| crystal | space group | theory | result | experiment |
|---|---|---|---|---|
| Cs2Mg4In2P3 | I4/mmm | r2SCAN+rVV10 | net magnetic moment μ 0.00 μB per atom | - |
| Mg3In | I4/mmm | PBEsol | net magnetic moment μ 0.00 μB per atom | - |
| YMg3Au4 | Im-3m | PBE | net magnetic moment μ 0.00 μB per atom | - |
| TlFeSe2 | C2/m | r2SCAN+rVV10 | average volume per atom 25.9 Å³ per atom | volume = 25.75 Å³/atom (diffraction) |
| CaFe2Al2 | I4/mmm | r2SCAN | net magnetic moment μ 0.00 μB per atom | - |
| Li2GeTeO6 | R3 | HSE06 | average volume per atom 10.5 Å³ per atom | - |
| LiNi2CrO4 | Fmmm | r2SCAN+U | average volume per atom 8.9 Å³ per atom | - |
| InSiHSe4 | P2 | PBEsol | crystal density 4.51 g/cm³ | - |
| BiSbI2 | C2/m | HSE06 | calculated band-gap energy 1.28 eV | - |
| Nb12Ge3Sb | Fm-3 | r2SCAN | lowest principal value of ρe-ph at 300 K from the r2SCAN functional 187.04 μΩ cm; resistivity anisotropy ρ_max/ρ_min (r2SCAN) 1; r2SCAN electron-phonon resistivity at 77 K in the Ziman approximation 28.87 μΩ cm; r2SCAN phonon-limited TCR at 300 K 0.361 % per K; τ_Drude (300 K, r2SCAN) 2.7 fs; unscreened plasma frequency ωp from the r²SCAN functional 3.09 eV | - |
| SrZnSnS4 | Ama2 | r2SCAN+rVV10 | average volume per atom 24.6 Å³ per atom | - |
| Mg2AlB6 | P6/mmm | isotropic Eliashberg theory in r2SCAN | Tc (iso. Eliashberg, r2SCAN) 1.7 K | - |